DFT results

* Ag1 Au1 Br4 (P2/c): rev-vdW-DF2 enthalpy of formation -0.20 eV per atom
* Cr1 Cs2 Li3 Te4 (P21/m): DFT (r2SCAN) enthalpy of formation -0.99 eV per atom
* Cu3 Se2 Tl1 (P-3m1): r2SCANh enthalpy of formation -0.26 eV per atom
* Ba2 Cu1 Na1 O4 (I4/mmm): DFT-PBE enthalpy of formation -1.80 eV per atom
* CsCl-type TaW: DFT-PBE enthalpy of formation -0.10 eV per atom
* NiCoF6 (C2/c): r2SCAN+U enthalpy of formation -1.94 eV per atom
* PdBrCl (P21/c): r2SCAN+rVV10 enthalpy of formation -0.55 eV per atom
* Al1 F3 (Fd-3m), ISPIN = 1: DFT (r2SCAN) enthalpy of formation -3.85 eV per atom; vs experiment: Al1 F3 (R-3c): formation enthalpy -1504 kJ/mol (298 K)
* K1 Ni2 P2 (P4/mmm): r2SCAN+rVV10 enthalpy of formation -0.47 eV per atom
* Ir1 N1 Sr3 (Pnma): DFT (r2SCAN) enthalpy of formation -0.35 eV per atom
* KLiF2 (P41212): DFT (r2SCAN) enthalpy of formation -3.00 eV per atom
* NpNi2Si2 (I4/mmm): DFT (r2SCAN) enthalpy of formation -0.72 eV per atom
* C2 O6 Pb1 Rb2 (R-3m): DFT (r2SCAN) enthalpy of formation -1.70 eV per atom
* Bi2O2Se (I4/mmm): DFT (r2SCAN) enthalpy of formation -1.05 eV per atom; vs experiment: formation enthalpy -438 kJ/mol (give or take 0.035, at 298 K, from decomposition pressures)
* F3 K2 Mo1 Na1 O3 (P42nm): DFT (r2SCAN) enthalpy of formation -2.60 eV per atom
* Cl3 Ni1 Tl1 (Pnma): r2SCAN+U+rVV10 enthalpy of formation -1.09 eV per atom
* Ag2PS3 (P312): r2SCAN+rVV10 enthalpy of formation -0.20 eV per atom
* Br5 Li3 Na1 Rb1 (P21): DFT-PBE enthalpy of formation -1.58 eV per atom
* B2 Se3 (Pnma): r2SCAN+rVV10 enthalpy of formation -0.08 eV per atom
* Sr2Cu3Au (P6/mmm): DFT (r2SCAN) enthalpy of formation -0.26 eV per atom
* spinel MgRh2O4: r2SCAN+U+rVV10 enthalpy of formation -1.56 eV per atom
* La4N2S3 (Pnnm): DFT (r2SCAN) enthalpy of formation -2.21 eV per atom
* Al4O3(BO3)2 (P-3c1): DFT (r2SCAN) enthalpy of formation -2.98 eV per atom; vs experiment: Al4O3(BO3)2 (phase not stated): formation enthalpy -1121.1 kcal/mol (298 K)
* orthorhombic TbMnO3: r2SCAN+U enthalpy of formation -3.06 eV per atom